DFT results

When rhombohedral GeSe is calculated with PET-OMAD-S (machine-learned potential), the atomic volume is 22.0 Å3/atom. Experiment gives GeSe (Pnma) a volume of 22.91 Å³/atom (diffraction).
When a 2D slab of ordered In₀.₅Ga₀.₅Te (P6₃mc) (layer count 2) is calculated with r2SCAN+D3(BJ)-ATM, the cleaving energy is 0.21 J m⁻².
When a neutral Ge vacancy in Sr2Cu2SiGe (Pmm2) (24-atom cell, from the pure elements) is calculated with PET-MAD-S 1.6 (machine-learned potential), the E_f is 1.69 eV.
We ran GGA-PBEsol on TiSiC₂ (P3m1) and found that its cell length a is 3.174 Å and its c lattice constant is 15.90 Å.
We ran GGA-PBEsol on the (001) surface of stishovite (SiO2) (P42/mnm) (4.0 Å film) and found that its electron affinity (EA) is 4.89 eV. When SiO2 (amorphous) is measured, the electron affinity is 0.9 eV (300 K, approximate).
When La3Y3Ta2O14 (Pm) is calculated with HSE, the calculated E_gap is 5.07 eV.
When ordered Sn₀.₁₂₅Si₀.₈₇₅ (P-43m) is calculated with PET-OMat-S (machine-learned potential), the ΔEf is 0.08 eV atom⁻¹.
When the (100) surface of KNa2AsO4 (I-42m) (11.5 Å film) is calculated with r2SCAN+D3(BJ)-ATM, the electron affinity (EA) is 2.61 eV.
When VMoCo₂Si₂ (P-4m2) is calculated with GGA-PBE, the atomic volume is 13.7 Å3/atom.
When V_S⁰ (site 2 of 3) in Ta₂PdS₆ (C2/m) (27-atom simulation cell, with respect to the elemental phases) is calculated with PBE+D3(BJ), the E_f is 2.80 eV.
When a (101)-oriented NaInTe₂ surface (I4/mcm) (10.8 Å thick layer) is calculated with GGA-PBEsol, the electron affinity (EA) is 4.05 eV.
We ran DFT-LDA on V_Pt⁰ in vacancy-ordered double perovskite Cs₂PtCl₆ (calculated in a cell of 36 atoms) (remark: doubtful) and found that its calculated maximum gap around the Fermi energy is 0.714 eV. As measured, undoped Cs2PtCl6 (Fm-3m) has an optical gap of 2.16 eV (powder).
When Ti_Hf⁰ (next to 3 C and 3 N) in Hf₂Ti₃CN₄ (R3m) (calculated in a cell of 40 atoms) is calculated with SCAN, the density of states within about 0.4 eV of the Fermi energy is 0.353 states/eV per atom.
We ran PBE+D3 on a (10-11)-oriented AgAl surface (R-3m) (10.2 Å thick layer) and found that its work function is 4.06 eV.
When a (010)-oriented ordered Ga₀.₈Al₀.₂As surface (Cm) (4.1 Å thick layer) is calculated with MACE-MPA-0 (machine-learned potential), the specific surface energy is 0.55 J m⁻².
When a (11-20)-oriented ordered Ga₀.₅Al₀.₅N surface (P3m1) (9.5 Å thick layer) is calculated with PBE0@PBE, the calculated Eg^dir is 4.204 eV.